Simulation summary

MgZnGeO4 in Cm was studied in GGA-PBEsol, where its calculated direct gap Eg,dir equals 1.913 eV. Mn₃IrRhTe₈ in Cm, No. 8 (external pressure of 4 GPa) was studied in rMS-RPBEl, where its net magnetization equals 0.7 μB per atom. MgCu₂HfTe₄ in I4̄2m, No. 121 was studied in HSE, where its cell volume per atom equals 30 Å3/atom. Within r²SCAN, Fe2AlB2 in Cmmm is found to have a net magnetization of 0.6 μB per atom. Experimentally, it has a saturation moment per atom of 0.5 μB (orthorhombic AlFe2B2 type, powder, SQUID magnetometry). Within RPA@r2SCAN, Ag₂HfWO₆ in R3, No. 146 is found to have a heat of formation of -2.0 eV/atom. Within SCAN, Ga₅AlP₂As₄ in Pmm2, No. 25 is found to have a cell volume per atom of 22 Å3/atom. Within SevenNet-0 (machine-learned potential), Ta₂Ti₅ in C2/m, No. 12 is found to have a heat of formation of 0.0 eV/atom. Within DFT-LDA, NbSn in P213 (remark: doubtful: it includes the strain energy of another functional's geometry) is found to have an E − E(I4/mmm) of -91.34 meV/atom. Within rVV10, RhSbSe₄ in C2/m, No. 12 is found to have a lattice parameter along the a axis of 11.77 Å, a unit-cell parameter b of 3.831 Å, a c of 6.628 Å, a crystal density of 6.115 g/cm^3, an average nearest-neighbor distance of 2.575 Å and an angle β between the conventional lattice vectors a and c of 100.9 °. Within HSE, In₆P₄AsSb in P3m1, No. 156 (external pressure of 6 GPa) is found to have a calculated band gap Eg of 0.3 eV. Within r²SCAN, PbHgSe₂ in C2/m, No. 12 is found to have an average of the 6 shortest interatomic distances from the Se site of 2.983 Å. Within r2SCAN+D3(BJ), C₈H₆N₂O₂S₄ in P1̄, No. 2 (external pressure of 1.5 GPa) is found to have an electron effective mass of 0.79 m_0.